Computed values

[DFT-r2SCAN] Ba1 Sb2 Se4 Te6 (C222_1), no spin: calculated electronic band gap = 0.5 eV
[DFT-HSE06] Ge2 Pb1 Sn1 Te4 (Cm): calculated electronic band gap = 0.8 eV
[DFT-HSE06] ZrSnF6 (R-3): calculated electronic band gap = 5.4 eV
[DFT-HSE06] Cu1 In5 K4 Se10 (I-4): calculated electronic band gap = 1.8 eV
[B3LYP] Na2 S3 Zr1 (C2/m): calculated electronic band gap = 3.2 eV
[G0W0 with spin-orbit coupling] O6 Ra2 Ti1 Zr1 (Fm-3m): calculated electronic band gap = 4.0 eV
[DFT-HSE06] Ag3 Cu3 Ta2 Te8 (R3m): calculated electronic band gap = 1.8 eV
[GW (G₀W₀@r²SCAN)] K4BC7SCl (P3m1): calculated electronic band gap = 0.5 eV
[r²SCAN+U] Mo1 O6 Ra2 Sr1 (R-3): calculated electronic band gap = 2.6 eV
[DFT-r2SCAN] B6 Dy1 Fe2 (Immm) (remark: 4f levels left out): calculated electronic band gap = 0.0 eV
[DFT-PBEsol] P1 S1 Sc2 (R-3m): calculated electronic band gap = 0.0 eV
[DFT-r2SCAN] Hf2 N2 O1 (P-3c1): calculated electronic band gap = 2.9 eV
[DFT-HSE06] C1 F6 Ge1 O1 (P1): calculated electronic band gap = 6.9 eV
[DD-r²SCANH] half-Heusler LiMgP (F-43m): calculated electronic band gap = 2.6 eV [experiment: band gap 2.43 eV (optical)]
[r²SCAN+rVV10] Ga8Te7Se5 (P1): calculated electronic band gap = 1.6 eV
[PBE0] Cl2 F4 Sr1 (Fddd): calculated electronic band gap = 5.4 eV